Computed values

| formula | space group | case | theory | cell volume per atom [Å^3/atom] | observed |
|---|---|---|---|---|---|
| CaMgAg2 | Fm-3m, #225 | - | r2SCAN meta-GGA | 21.7 | - |
| Ca3NF3 | Pm-3m, #221 | - | r2SCAN+rVV10 | 15.4 | - |
| KBiW2O8 | C2/c, #15 | - | r2SCAN meta-GGA | 13.8 | - |
| Si8P5S2 | C2/m, #12 | - | r2SCAN meta-GGA | 27.9 | - |
| LiZnVO4 | P4122 | - | r2SCAN meta-GGA | 10.0 | - |
| YAcSe2 | R-3m, #166 | - | r2SCAN meta-GGA | 27.5 | - |
| Co2HfGa | Fm-3m, #225 | - | r2SCAN meta-GGA | 13.6 | - |
| ScAl2Te4 | R-3m, #166 | - | r2SCAN+rVV10 | 31.0 | - |
| WO3 | P4/nmm | no spin | r2SCAN meta-GGA | 13.9 | WO3 (P4/nmm): volume = 13.83 Å³/atom (diffraction) |
| HfSnBr6 | R-3, #148 | - | r2SCAN+rVV10 | 31.3 | - |
| PrNiGe3 | I4mm, #107 | - | r2SCAN meta-GGA | 18.6 | - |
| B19 VPt | Pmma, #51 | without spin polarization | r2SCAN+rVV10 | 13.9 | VPt (P4/mmm): volume = 14.08 Å³/atom (diffraction) |
| Au2InGa2Sn | P-4m2, #115 | - | r2SCAN+rVV10 | 21.3 | - |
| LiI·H2O | Cmcm | - | r2SCAN meta-GGA | 15.5 | - |
| half-Heusler ZrIrSb | - | - | r2SCAN+rVV10 | 20.9 | - |
| TlPbErO3 | Pnma, #62 | - | r2SCAN meta-GGA | 17.9 | - |
| La2NH | R-3m | - | r2SCAN meta-GGA | 18.5 | - |
| LuSeCl | Pmmn, #59 | - | r2SCAN+rVV10 | 27.0 | - |
| Ca2MgO2Br2 | I4/mmm, #139 | - | r2SCAN meta-GGA | 19.1 | - |
| SrNd4S5F4 | P4/nmm | - | r2SCAN meta-GGA | 19.3 | - |
| K3CoO4 | I-42m | - | r2SCAN+U | 18.0 | - |
| Ba2AuI2 | R-3m, #166 | - | rev-vdW-DF2 | 44.9 | - |
| CuSe | P-3m1, #164 | - | r2SCAN+rVV10 | 19.6 | CuSe (P63/mmc): volume = 19.31 Å³/atom (diffraction) |
| Be2ZrTe4 | R-3m, #166 | - | r2SCAN+rVV10 | 26.1 | - |